{"compound": "PbTe₂", "space_group": "I4/mcm, #140", "method": "GGA-PBEsol", "density of states within about 0.2 eV of the Fermi energy [states/eV per atom]": 0.169}
{"compound": "Rb₂TeS₂F₄", "space_group": "C2/m, #12", "method": "GGA-PBEsol", "θD^el [K]": 128.5}
{"compound": "Zr₂TiNi", "space_group": "P4/mmm, #123", "method": "GGA-PBEsol", "θD^el [K]": 324.0}
{"compound": "Ca₆ZrSe₈", "space_group": "Fm3̄m, #225", "method": "HSE", "computed band gap [eV]": 2.57}
{"compound": "Al4Pt2GaSi", "space_group": "P-6m2", "method": "PET-OMAD-S (machine-learned potential)", "lowest zone-center optical phonon frequency (negative if imaginary) [cm-1]": -93.81}
{"compound": "AuAg₄Sn", "space_group": "C2/m, #12", "method": "MACE-MPA-0 (machine-learned potential)", "remark": "without LO-TO splitting", "highest phonon wavenumber at q = 0 (without LO–TO splitting) [cm-1]": 128}
{"compound": "V₅TaIr₂", "space_group": "P4̄m2, #115", "method": "r²SCAN", "formation energy per atom [eV per atom]": -0.53}
{"compound": "Al₂S₂Se", "space_group": "I4₁md, #109", "method": "r²SCAN+D4", "remark": "doubtful: it includes the strain energy of another functional's geometry", "formation energy per atom [eV per atom]": -1.19}
{"compound": "InGaO₃", "space_group": "R3c, #161", "system": "-0.75% biaxial strain in the (0001) plane", "observed": "unstrained InGaO3 (P63/mmc): volume = 11.42 Å³/atom (diffraction)", "method": "PET-MAD-S 1.6 (machine-learned potential)", "cell volume per atom [Å³ per atom]": 10.9}
{"compound": "Ti₂Co", "space_group": "I4/mcm, #140", "method": "GGA-PBEsol", "remark": "without LO-TO splitting", "highest phonon wavenumber at q = 0 (without LO–TO splitting) [cm-1]": 296}
{"compound": "K₂MgCl₂I₂", "space_group": "I4/mmm, #139", "method": "r²SCAN", "cell volume per atom [Å³ per atom]": 32.1}
{"compound": "Pd₃MgCu₂", "space_group": "P3̄m1, #164", "method": "r²SCAN+D3(BJ)", "density of states within about 0.2 eV of the Fermi energy [states/eV per atom]": 0.368}